Within PBEsol, a neutral Ag-on-Ru antisite (next to 2 Co, 4 Nb and 6 Ru) in Nb3Ru5Co2Ag2 (Pm) (24-atom cell) is found to have an average DOS within approximately ±0.4 eV of the Fermi level of 0.821 states/eV per atom, a degree of spin polarisation around EF of -5.15 %, a total spin magnetic moment of the cell of 1.222 μ_B and a largest atomic spin magnetic moment of 0.496 μ_B.
The point defect Va(Ag)× (site 2 of 5) in Ag₁₂InAl₃ (P4/mmm) (32-atom supercell) was studied in PBEsol (remark: doubtful), where its average DOS within approximately ±0.4 eV of the Fermi level equals 0.331 states/eV per atom.
The point defect Ge(Si) in Ir₃Si (I4/mcm) (with 25% germanium) was studied in PBEsol, where its average DOS within approximately ±0.4 eV of the Fermi level equals 0.593 states/eV per atom.
Within optB88-vdW, the point defect Si(Al) in Ti₂AlN (P6₃/mmc) (with 25% silicon) is found to have an average DOS within approximately ±0.4 eV of the Fermi level of 0.451 states/eV per atom.
The point defect Ta(Cr) in C11b Cr₂Al (I4/mmm) (1 out of 18) was studied in r2SCAN, where its average DOS within approximately ±0.4 eV of the Fermi level equals 0.724 states/eV per atom.
The point defect Va(Zn)× (site 5 of 5) in Ca₂PdZn₇ (P-4m2) (30-atom supercell) was studied in HSE06, where its average DOS within approximately ±0.4 eV of the Fermi level equals 0.332 states/eV per atom.
The point defect Va(Ru)× in Ti₂Ru (Cmcm) (36-atom supercell) was studied in HISS, where its average DOS within approximately ±0.4 eV of the Fermi level equals 0.511 states/eV per atom.
Within BEEF-vdW, RuIr (Cm) is found to have an average DOS within approximately ±0.4 eV of the Fermi level of 0.982 states/eV per atom.
Ca₂RhIn₃ (P6₃/mmc) was studied in PBEsol, where its average DOS within approximately ±0.4 eV of the Fermi level equals 0.505 states/eV per atom.
Within SOGGA, Pt5Cu2Ga (Pbam) is found to have an average DOS within approximately ±0.4 eV of the Fermi level of 0.657 states/eV per atom.
Within HSE06, calcium nickel nitride (P4₂/mmc) is found to have an average DOS within approximately ±0.4 eV of the Fermi level of 0.371 states/eV per atom.
The point defect Sc(Ta) in TaIrSi (Pnma) (1 out of 8) was studied in HSE12s, where its average DOS within approximately ±0.4 eV of the Fermi level equals 0.258 states/eV per atom.
The point defect Co(Ni)× in CoNi₂Ga₆ (P-3m1) (36-atom supercell) was studied in PBEsol, where its average DOS within approximately ±0.4 eV of the Fermi level equals 0.518 states/eV per atom.
NbW₃S₇Te (P3m1) was studied in r²SCAN+SOC, where its average DOS within approximately ±0.4 eV of the Fermi level equals 0.219 states/eV per atom.
Within rVV10, the point defect Va(Se)× (site 1 of 2) in Hf₂NbSe₂Te₄ (P3m1) (36-atom supercell) is found to have an average DOS within approximately ±0.4 eV of the Fermi level of 0.503 states/eV per atom.
The point defect Si(In) (4-fold site) in MgSnIn₄S₈ (R3m) (1 out of 8) was studied in PBEsol, where its average DOS within approximately ±0.4 eV of the Fermi level equals 0.205 states/eV per atom.
Within WC, Ti₆NbMoCo₄ (I4/mmm) is found to have an average DOS within approximately ±0.4 eV of the Fermi level of 1.052 states/eV per atom.
Within rVV10, a neutral Cl interstitial in ScHCl (R-3m) (24-atom cell) is found to have an average DOS within approximately ±0.4 eV of the Fermi level of 0.358 states/eV per atom.
A neutral Ti vacancy in TiTaGe (I4/mmm) (30-atom cell) was studied in r²SCAN+SOC, where its average DOS within approximately ±0.4 eV of the Fermi level equals 0.659 states/eV per atom.
Within r²SCAN+rVV10, MnPd₁₄Cu (P4/mmm) is found to have an average DOS within approximately ±0.4 eV of the Fermi level of 1.146 states/eV per atom, a degree of spin polarisation around EF of -13.91 % and a largest atomic spin magnetic moment of 4.235 μ_B.
rock-salt CrN (Fm-3m) was studied in PBEsol (remark: not the ground state), where its average DOS within approximately ±0.4 eV of the Fermi level equals 1.009 states/eV per atom, its degree of spin polarisation around EF equals 48.97 % and its largest atomic spin magnetic moment equals 1.781 μ_B. Measurements on it find an ordered moment of 2.4 μB (for Cr, in the orthorhombic phase below the Néel point, by neutron diffraction).
Within rev-vdW-DF2, the point defect Ti(In) in CsCl-type PdIn (with 25% titanium) is found to have an average DOS within approximately ±0.4 eV of the Fermi level of 0.873 states/eV per atom, a total spin magnetic moment of the cell of 0.001 μ_B and a largest atomic spin magnetic moment of 0.001 μ_B.
Within PBEsol, Ag₃BiSe₄ (Pmn2₁) is found to have an average DOS within approximately ±0.4 eV of the Fermi level of 0.622 states/eV per atom.
PtAg₈ (I4/mmm) was studied in r²SCAN+D3(BJ)+SOC, where its average DOS within approximately ±0.4 eV of the Fermi level equals 0.256 states/eV per atom.
WSnS₄ (Pmmn) was studied in r²SCAN+rVV10, where its average DOS within approximately ±0.4 eV of the Fermi level equals 0.314 states/eV per atom.
C substituting for N (site 1 of 2) in Ti2NbMo3N6 (R3) (1 in 24) was studied in r²SCAN+SOC, where its average DOS within approximately ±0.4 eV of the Fermi level equals 0.334 states/eV per atom.
A neutral Pt vacancy in La4Pt (I4/m) (25-atom cell) was studied in r2SCAN, where its average DOS within approximately ±0.4 eV of the Fermi level equals 1.319 states/eV per atom.
The point defect Sb(Ti)× in TiV₅Sb₂ (P-4m2) (32-atom supercell) was studied in HSE06, where its average DOS within approximately ±0.4 eV of the Fermi level equals 0.510 states/eV per atom.
W-site vanadium (site 3 of 3) in W₅Mo (P4/mmm) (1 out of 20) was studied in BLYP, where its average DOS within approximately ±0.4 eV of the Fermi level equals 0.528 states/eV per atom.
Within HSE06, La₉In₃C₂ (P-3m1) is found to have an average DOS within approximately ±0.4 eV of the Fermi level of 0.596 states/eV per atom.
The point defect Ni(Al) in D0c Pt₃Al (with 12.5% nickel) was studied in HISS, where its average DOS within approximately ±0.4 eV of the Fermi level equals 0.536 states/eV per atom.
A neutral Ta-on-Ge antisite (site 1 of 2) in TaTi3Si2Ge2 (Pmm2) (32-atom cell) was studied in r²SCAN+SOC, where its average DOS within approximately ±0.4 eV of the Fermi level equals 0.592 states/eV per atom.